Computed values

With GW (G0W0 from r2SCAN), we obtain for vacancy-ordered double perovskite cesium hexachloroplatinate in Fm$\bar{3}$m, no. 225 a calculated direct gap E$_g$^dir of 4.48 eV, a renormalisation factor Z at the valence-band maximum of 0.78, a Z$_{CBM}$ of 0.80, a calculated E$_g$ (with SOC) of 4.32 eV and a calculated minimum direct band gap with spin-orbit coupling of 4.32 eV. Measurements on Cs2PtCl6 (Fm-3m) find an optical gap of 2.16 eV (powder).

With HSE06 hybrid DFT, we obtain for Ba$_3$PaTi$_2$O$_9$ in P$\bar{3}$m1, no. 164 a calculated direct gap E$_g$^dir of 0.70 eV.

With HSE06 hybrid DFT, we obtain for Ca$_3$IrO$_6$ in P2$_1$/c, no. 14 a calculated direct gap E$_g$^dir of 1.85 eV.

With HSE06 hybrid DFT, we obtain for C$_7$H$_{14}$N$_4$O$_5$S in P1, no. 1 a calculated direct gap E$_g$^dir of 5.04 eV and a calculated E$_g$ (with SOC) of 4.85 eV.

Calculations on CoAu3(NH3)6(CN)6·2H2O in P-1 with HSE06 hybrid DFT yield a calculated direct gap E$_g$^dir of 3.65 eV, a calculated E$_g$ (with SOC) of 3.44 eV and a calculated minimum direct band gap with spin-orbit coupling of 3.44 eV.

Calculations on MnNb$_3$(PO$_4$)$_6$ in P1, no. 1 with HSE06 hybrid DFT yield a calculated direct gap E$_g$^dir of 3.05 eV.

Calculations on GeB$_4$O$_7$ in Pmn2$_1$, no. 31 with HSE06 hybrid DFT yield a calculated direct gap E$_g$^dir of 6.26 eV and a calculated E$_g$ (with SOC) of 5.60 eV.

With HSE06 hybrid DFT, we obtain for RbK2SeF in P4/mmm, #123 a calculated direct gap E$_g$^dir of 3.13 eV, a calculated E$_g$ (with SOC) of 3.01 eV and a calculated minimum direct band gap with spin-orbit coupling of 3.01 eV.

With r2SCAN meta-GGA, we obtain for Cs$_3$TlNp$_2$O$_9$ in P$\bar{3}$m1, no. 164 a calculated direct gap E$_g$^dir of 0.75 eV and a calculated E$_g$ (with SOC) of 0.48 eV.

With HSE06 hybrid DFT, we obtain for CaMnI4 in C2/m a calculated direct gap E$_g$^dir of 3.75 eV and a calculated E$_g$ (with SOC) of 3.60 eV.

With HSE06 hybrid DFT, we obtain for Na3Pb2PaSe6 in C2/m a calculated direct gap E$_g$^dir of 2.27 eV, a calculated E$_g$ (with SOC) of 2.08 eV and a calculated minimum direct band gap with spin-orbit coupling of 2.12 eV.

Calculations on Rb$_5$OBrCl$_2$ in Immm, no. 71 with HSE06 hybrid DFT yield a calculated direct gap E$_g$^dir of 1.93 eV and a calculated E$_g$ (with SOC) of 1.93 eV.

With HSE06 hybrid DFT, we obtain for C15H11FO in Cc a calculated direct gap E$_g$^dir of 3.28 eV and a calculated E$_g$ (with SOC) of 3.28 eV.

Calculations on CrH2F2 in C2/m with HSE06 hybrid DFT yield a calculated direct gap E$_g$^dir of 4.73 eV.

Calculations on AlVW2O8 in P2/c with HSE06 hybrid DFT yield a calculated direct gap E$_g$^dir of 1.47 eV.

Calculations on C4H10CoKN2O7 in P2/c with HSE06 hybrid DFT yield a calculated direct gap E$_g$^dir of 5.22 eV and a calculated E$_g$ (with SOC) of 5.20 eV.